DFT results

PBE gives Ti2Ru3Al3 (space group P-4m2) (-0.8% biaxial strain in the (100) plane) an electronic density of states near the Fermi level (within about 0.2 eV) of 0.516 states/eV per atom, an E_strain of 0.828 meV/atom and an avg. in-plane stress (+ = tension) of -1.089 GPa. PBE0 gives SnZrO3 (space group Pm-3m) a computed smallest valence-to-conduction band gap at the same k-point of 3.359 eV. PET-OMat-S (machine-learned potential) gives NiB (space group Pm-3m) a VRH shear modulus G of 45.43 GPa, a Hill Young's modulus EH of 129.2 GPa, a C11 of 316.3 GPa, a C12 of 256.7 GPa, a C44 of 60.26 GPa and a VRH Poisson's ratio of 0.422. SevenNet-l3i5 (machine-learned potential) gives Au2AgSn (space group P-6m2) (biaxially strained by +1.6% in the (0001) plane) a mean atomic volume of 23 Å3/atom. rigid-ion Morse (force field) predicts that LiNbO3-type ZnGeO3 (biaxially strained by -2% in the (10-10) plane) has an E_strain of 10.94 meV/atom and an avg. in-plane stress (+ = tension) of -9.498 GPa. LDA predicts that Y2InAlN4 (space group P3m1) has a computed E_gap of 1.3 eV. HSE06@PBE gives ordered Si0.5Ge0.5C7 (space group Imm2) (biaxially strained by +3% in the (001) plane) a computed E_gap of 2.5 eV. PBEsol gives Zr4SiC (space group Imma) a ρ_calc of 5.760 g/cc, an average nearest-neighbor distance ⟨dNN⟩ of 2.340 angstrom, a lattice parameter along the a axis of 6.751 angstrom, a b-axis lattice constant of 7.008 angstrom, a c-axis lattice parameter of 9.873 angstrom and an average distance from the Zr site to its first coordination shell of 2.305 angstrom. PBE predicts that Pd3Ni2Sb2 (space group Ibam) has a maximum local spin moment of 0.000 μ_B. PBE gives Fe6CoPt (space group P4/mmm) (uniaxially strained by -2% along [110]) a lattice parameter along the a axis of 4.084 angstrom, a c-axis lattice parameter of 5.878 angstrom, a ρ_calc of 9.980 g/cc, an average nearest-neighbor distance ⟨dNN⟩ of 2.494 angstrom, a shortest bond length from Co to its first coordination sphere of 2.471 angstrom and a longest Co bond length in the first coordination shell of 2.471 angstrom. PBEsol predicts that CoPtMnNi (space group P4mm) has an electronic density of states near the Fermi level (within about 0.2 eV) of 1.455 states/eV per atom, an average band velocity magnitude at EF of 1.941 10⁵ m/s, an electron spin polarization in an energy window around EF of -1.32 % and a maximum local spin moment of 2.719 μ_B. r2SCAN+D4 predicts that Hg2BiCl (space group R3m) has an electronic density of states near the Fermi level (within about 0.2 eV) of 0.191 states/eV per atom. PBE gives PbTiO2S (space group P4mm) (pressure: 10 GPa) a direction-averaged hole mass mh (harmonic mean) of 0.326 m_0. PBEsol gives half-Heusler YNiBi (space group F-43m) a lattice parameter along the a axis of 6.390 angstrom, a ρ_calc of 9.078 g/cc, an average nearest-neighbor distance ⟨dNN⟩ of 2.767 angstrom, a shortest bond length from Y to its first coordination sphere of 2.767 angstrom and a longest Y bond length in the first coordination shell of 2.767 angstrom. Measurements on YNiBi (F-43m) find a = 6.408 Å (powder XRD). GFN1-xTB (tight binding) predicts that CSi9 (space group I-4) has a direction-averaged hole mass mh (harmonic mean) of 0.544 m_0, a VRH shear modulus G of 54.56 GPa, a Hill Young's modulus EH of 139.4 GPa, a C11 of 165.4 GPa and a C12 of 66.94 GPa. PBEsol predicts that D022-TiGa3 (uniaxially strained by -2% along [110]) has an electronic density of states near the Fermi level (within about 0.2 eV) of 0.349 states/eV per atom and an average band velocity magnitude at EF of 5.732 10⁵ m/s. PET-OMat-S (machine-learned potential) gives Na12Au2CuAgO8 (space group Amm2) (-3% biaxial strain in the (001) plane) an E_strain of 10.15 meV/atom and an avg. in-plane stress (+ = tension) of -3.132 GPa. GFN1-xTB (tight binding) predicts that ordered GaAs0.8Sb0.2 (space group R3m) (biaxially strained by -1% in the (10-10) plane) has an E_strain of 1.590 meV/atom and an avg. in-plane stress (+ = tension) of -1.053 GPa. PBEsol predicts that BeGeSb2 (space group P3m1) has a ρ_calc of 5.399 g/cc, an average nearest-neighbor distance ⟨dNN⟩ of 2.492 angstrom, a lattice parameter along the a axis of 4.118 angstrom, a c-axis lattice parameter of 6.809 angstrom and a mean distance d_avg of the 4 nearest atoms from the Sb site of 2.551 angstrom. PBEsol predicts that SnSi7Ge8 (space group P-4m2) (+3% shear strain between [001] and [100]) has an E_strain of 3.895 meV/atom and a τ of 1.870 GPa. PBEsol predicts that RuCo2NiSi8 (space group Cmmm) (biaxially strained by +2% in the (001) plane) has an electronic density of states near the Fermi level (within about 0.4 eV) of 0.349 states/eV per atom, an E_strain of 7.319 meV/atom and an avg. in-plane stress (+ = tension) of 4.331 GPa. PBE gives InCuO (space group Pma2) a mean atomic volume of 18 Å3/atom. PBE predicts that RuRhCo2 (space group Cm) (+2% biaxial strain in the (010) plane) has a net spin moment of 0.8 μB/atom. PET-OMAD-S+D3(BJ) (machine-learned potential) predicts that Al2GaNP2 (space group P3m1) (remark: without LO-TO splitting) has a highest optical phonon frequency at Γ of 687 1/cm. GW (G0W0 from PBE) predicts that rock-salt AgBr (space group Fm-3m) has a computed smallest valence-to-conduction band gap at the same k-point of 3.684 eV. Experimentally, AgBr (phase not stated) has a smallest direct gap of 4.44 eV (4.2 K, exciton peak plus binding energy, optical absorption). r²SCAN gives MoSiC2 (space group P6_3mc) (pressure: 5 GPa) an electronic density of states near the Fermi level (within about 0.2 eV) of 0.399 states/eV per atom. PBE+D3(BJ) gives VHf2S3Se3 (space group P3m1) a mean atomic volume of 21 Å3/atom. PBEsol gives Zn3In2Si3N8 (space group Pm) (-0.5% uniaxial strain along [100]) a lattice parameter along the a axis of 5.624 angstrom, a b-axis lattice constant of 3.133 angstrom, a c-axis lattice parameter of 10.48 angstrom, a ρ_calc of 5.601 g/cc, an average nearest-neighbor distance ⟨dNN⟩ of 1.842 angstrom and a shortest bond length from N to its first coordination sphere of 1.696 angstrom. PBEsol predicts that ZrGeSi (space group C2/c) (-1.2% uniaxial strain along [001]) has an electronic density of states near the Fermi level (within about 0.2 eV) of 0.319 states/eV per atom, an E_strain of 2.233 meV/atom and a tension-positive uniaxial stress of -3.518 GPa. r2SCAN+rVV10 predicts that SrTiNi2Bi2 (space group R3m) (remark: doubtful: it includes the strain energy of another functional's geometry) has an enthalpy of formation of -0.4 eV/atom. PET-OMAD-S (machine-learned potential) gives Sr2HfTiO6 (space group P4/mmm) (biaxially strained by +1% in the (001) plane) an E_strain of 2.926 meV/atom and an avg. in-plane stress (+ = tension) of 3.610 GPa. PBEsol gives a sheet of Bi4SSe3Te2 a valence band maximum below the vacuum level of 5.7 eV.